First-principles data

Formula  Symmetry  System  Theory  Calculated energy band gap [eV]  expt.
Rh4Ir2In3SbS4  P2  start: HSE06  GW (G₀W₀@HSE06)  0.36  -
O2RbSb  C2/c  -  r²SCAN+rVV10  2.44  -
AgCdLiO4Si  I-4  -  r²SCAN+rVV10  1.15  -
K2N2O5  P21/m  -  HSE06  4.51  -
LuV6S8  P2/c  -  r2SCAN  0.00  -
InSSi  R-3m  -  HSE06  1.61  -
Ca4N4Ti  P-1  -  HSE06  2.49  -
Ca4H5(NH)(NH2)  Cm  -  DD-r²SCANH  3.38  -
Pd5Tl  Pmm2  -  r2SCAN  0.00  -
BaCeCu3Gd11O24  P1  -  HSE06  2.34  -
F5P  P63/mmc  -  r²SCAN+rVV10  8.51  -
Ga2Ge2O7  P-1  -  r2SCAN  3.04  -
orthorhombic CaHfO3  Pnma  -  PBE0  6.91  -
Y2MgGeO6  Pmc21  -  HSE06  4.36  -
MgN2Ti  Fd-3m  -  HSE06  1.00  -
antifluorite ORb2  Fm-3m  -  HSE06+D3  2.93  -
MgSbZr  P4/nmm  -  r2SCAN  0.00  -
alpha-Na3O4P  P-421c  -  HSE06  5.80  -
BiK3O  P21/m  -  HSE06  1.26  -
Pd21Rh3Y8  P-6m2  -  r2SCAN  0.00  -
YPaAs2  P4/nmm  -  r2SCAN  0.00  -
Au5Be10Rh7  R-3m  -  HSE06  0.00  -
Ca2Al6O11  P42/mnm  -  DD-r²SCANH  8.30  -
BeAl2O4  Pnma  start: r²SCAN  GW (G₀W₀@r²SCAN)  10.03  band gap 9.0 eV (single crystal, 300 K, estimate from VUV reflection and luminescence excitation spectra)